First-principles data

With GGA-PBEsol, we obtain for B substituting for C in alpha-Ta2C (P-3m1) (1 in 9) a lattice constant a of 3.102 Å, a lattice constant c of 4.939 Å, a mean distance from the doped site to its 6 nearest neighbours of 2.210 Å and a change in volume per atom of 0.556 %. Calculations on CdMgTe3Zn (P63mc) with GGA-PBEsol yield a lattice constant a of 4.465 Å and a lattice constant c of 22.12 Å. With GGA-PBEsol, we obtain for substitutional In on the Sn site in CSnTi2 MAX phase (P63/mmc) (ε_biaxial = +1.6%, strain plane (0001) in the ordered-cell basis, doping level 1/8) a lattice constant a of 3.190 Å, a lattice constant c of 13.55 Å, a mean distance from the doped site to its 12 nearest neighbours of 3.073 Å and a change in volume per atom of 0.282 %. With GGA-PBE, we obtain for fcc In a lattice constant a of 4.768 Å, a density of 7.037 g/cm³, a mean distance to the nearest neighbour of 3.371 Å and a shortest distance between two atoms of 3.371 Å. In experiments on In (distorted cubic close-packed, I4/mmm), the density is 7.29 g/cm³ (298 K). Calculations on substitutional P on the Te site in Se4Te2Ti3 (P-3m1) (1/8 substitution) with PBE+D3(BJ) yield a lattice constant a of 3.525 Å, a lattice constant c of 18.15 Å, a mean distance from the doped site to its 3 nearest neighbours of 2.394 Å and a change in volume per atom of -1.216 %. With GGA-PBEsol, we obtain for Sn substituting for Sc in YScInN3 (P3m1) (1 in 4) a lattice constant a of 3.332 Å, a lattice constant c of 7.987 Å, a mean distance from the doped site to its 6 nearest neighbours of 2.302 Å and a change in volume per atom of 1.096 %. Calculations on substitutional Ga on the Cd site in CaCdSSe (Pmm2) (doped with 12.5% gallium) with GGA-PBE yield a lattice constant a of 4.399 Å, a lattice constant b of 4.468 Å, a lattice constant c of 6.184 Å, a mean distance from the doped site to its 4 nearest neighbours of 2.524 Å and a change in volume per atom of -0.404 %. Calculations on substitutional Ti on the Fe site (site 2 of 2) in Fe2O14P4Sr (P-1) (1/4 substitution) with GGA-PBE (remark: not the ground state) yield a lattice constant a of 4.893 Å, a lattice constant b of 7.133 Å, a lattice constant c of 8.117 Å, a mean distance from the doped site to its 6 nearest neighbours of 1.965 Å and a change in volume per atom of 0.481 %. With GGA-PBE, we obtain for substitutional Te on the As site (next to 4 Al) in Al2As2GaP (P3m1) (1/8 substitution) a lattice constant a of 4.042 Å, a lattice constant c of 9.866 Å, a mean distance from the doped site to its 4 nearest neighbours of 2.704 Å and a change in volume per atom of 2.665 %. With PBE+D3(BJ), we obtain for SSe3Ta2 (Pm) a lattice constant a of 5.887 Å, a lattice constant b of 3.390 Å, a lattice constant c of 6.496 Å, a density of 8.460 g/cm³, a mean distance to the nearest neighbour of 2.526 Å and a β of the conventional cell of 107.2 °. Calculations on Al2Ru (I4/mmm) with r²SCAN yield a lattice constant a of 3.123 Å, a lattice constant c of 8.433 Å, a density of 6.262 g/cm³, a mean distance to the nearest neighbour of 2.584 Å and a shortest distance between two atoms of 2.584 Å. In experiments on Al2Ru (Fddd), the density is 6.206 g/cm³ (X-ray). With GGA-PBE, we obtain for Pb2SeTe (Pm) a lattice constant a of 7.845 Å, a lattice constant b of 4.520 Å and a lattice constant c of 11.10 Å. Calculations on substitutional Mn on the W site (site 2 of 3) in GeSiW (Amm2) (doped with 8.33% manganese) with GGA-PBE yield a lattice constant a of 9.281 Å, a lattice constant b of 4.638 Å, a lattice constant c of 8.058 Å, a mean distance from the doped site to its 10 nearest neighbours of 2.650 Å and a change in volume per atom of -0.759 %. With r²SCAN, we obtain for substitutional O on the N site (next to 1 Al and 3 In) in AlInN2 (R3m) (1/14 substitution) a lattice constant a of 3.294 Å, a lattice constant c of 16.56 Å, a mean distance from the doped site to its 4 nearest neighbours of 2.089 Å and a change in volume per atom of 0.350 %. Calculations on KMgSb (P63mc) with GGA-PBEsol yield a lattice constant a of 4.803 Å and a lattice constant c of 11.65 Å. With GGA-PBE, we obtain for Ge4Mo3Si4W (P4mm) a lattice constant a of 4.641 Å and a lattice constant c of 8.087 Å. With GGA-PBEsol, we obtain for substitutional Ge on the Si site (site 1 of 2) in hexagonal Pd2Si (doped with 5.56% germanium) a lattice constant a of 6.469 Å, a lattice constant c of 3.456 Å, a mean distance from the doped site to its 9 nearest neighbours of 2.616 Å and a change in volume per atom of 0.358 %. Calculations on FeMn2Ni (P4mm) with GGA-PBEsol (remark: doubtful) yield a lattice constant a of 2.451 Å, a lattice constant c of 7.006 Å, a density of 8.853 g/cm³, a mean distance to the nearest neighbour of 2.443 Å and a shortest distance between two atoms of 2.435 Å. With GGA-PBEsol, we obtain for Nb substituting for Ti in TiSi (Cmmm) (12.5% Nb) a lattice constant a of 3.584 Å, a lattice constant b of 4.199 Å, a lattice constant c of 3.794 Å, a mean distance from the doped site to its 12 nearest neighbours of 2.751 Å and a change in volume per atom of 1.133 %. Calculations on Ge substituting for C (site 2 of 2) in SnC3O8 (C2) (1 in 6) with GGA-PBEsol yield a lattice constant a of 6.135 Å, a lattice constant b of 6.186 Å, a lattice constant c of 6.574 Å, a mean distance from the doped site to its 4 nearest neighbours of 1.753 Å and a change in volume per atom of 10.17 %. With rev-vdW-DF2, we obtain for Cl substituting for Se (next to 3 Nb) in NbMoSe4 (P-6m2) (1 in 16) a lattice constant a of 3.370 Å, a lattice constant c of 12.78 Å, a mean distance from the doped site to its 3 nearest neighbours of 2.568 Å and a change in volume per atom of 0.024 %. Calculations on Al3As2P (Cm) with r²SCAN yield a lattice constant a of 17.26 Å, a lattice constant b of 3.967 Å, a lattice constant c of 7.935 Å, a density of 3.288 g/cm³, a mean distance to the nearest neighbour of 2.408 Å and a β of the conventional cell of 103.3 °. Calculations on Al4AsP2Sb (R3m) with GGA-PBEsol yield a lattice constant a of 4.019 Å, a lattice constant c of 39.53 Å, a density of 3.303 g/cm³, a mean distance to the nearest neighbour of 2.420 Å and a shortest distance between two atoms of 2.367 Å. With GGA-PBEsol, we obtain for substitutional Mg on the Y site in N3Sc2Y (Pmmm) (1/4 substitution) a lattice constant a of 3.227 Å, a lattice constant b of 4.579 Å, a lattice constant c of 9.703 Å, a mean distance from the doped site to its 6 nearest neighbours of 2.296 Å and a change in volume per atom of -2.394 %. Calculations on substitutional Br on the Cl site in Cl6Cs2Ti (Fm-3m) (1/24 substitution) with GGA-PBEsol yield a lattice constant a of 10.20 Å, a mean distance from the doped site to its nearest neighbour of 2.520 Å and a change in volume per atom of 0.680 %. With GGA-PBEsol, we obtain for substitutional Zn on the Al site in AlCNbTi (P-3m1) (doped with 25% zinc) a lattice constant a of 3.067 Å, a lattice constant c of 13.71 Å, a mean distance from the doped site to its 12 nearest neighbours of 2.953 Å and a change in volume per atom of -0.215 %. With GGA-PBE, we obtain for O6ScY3 (R3) a lattice constant a of 5.696 Å and a lattice constant c of 14.92 Å. Calculations on cubic Br3CsPb (Pm-3m) with GGA-PBEsol yield a lattice constant a of 5.868 Å, a density of 4.766 g/cm³, a mean distance to the nearest neighbour of 3.177 Å and a mean distance from Br to its 2 nearest neighbours of 2.934 Å. In experiments on it, a = 5.874 Å (cubic perovskite). In experiments on Br3CsPb (orthorhombic, Pnma), the density is 4.86 g/cm³. With GGA-PBEsol, we obtain for beta-NNbO a lattice constant a of 4.952 Å, a lattice constant b of 5.017 Å, a lattice constant c of 5.168 Å, a density of 6.455 g/cm³, a mean distance to the nearest neighbour of 2.004 Å and a β of the conventional cell of 99.96 °. When it is measured, a = 4.97, b = 5.033, c = 5.193 Å (298 K, X-ray diffraction, on the paper's own axes). With GGA-PBE, we obtain for AlAsGa3Sb3 (P3m1) a lattice constant a of 4.305 Å and a lattice constant c of 14.19 Å. With DFT-LDA, we obtain for MnS2Zn (P4/mmm) a lattice constant a of 3.459 Å and a lattice constant c of 4.970 Å. With PBE+D3(BJ), we obtain for substitutional Cl on the S site (next to 3 Nb) in NbS4W (P-6m2) (1/16 substitution) a lattice constant a of 3.220 Å, a lattice constant c of 12.05 Å, a mean distance from the doped site to its 3 nearest neighbours of 2.531 Å and a change in volume per atom of 0.298 %.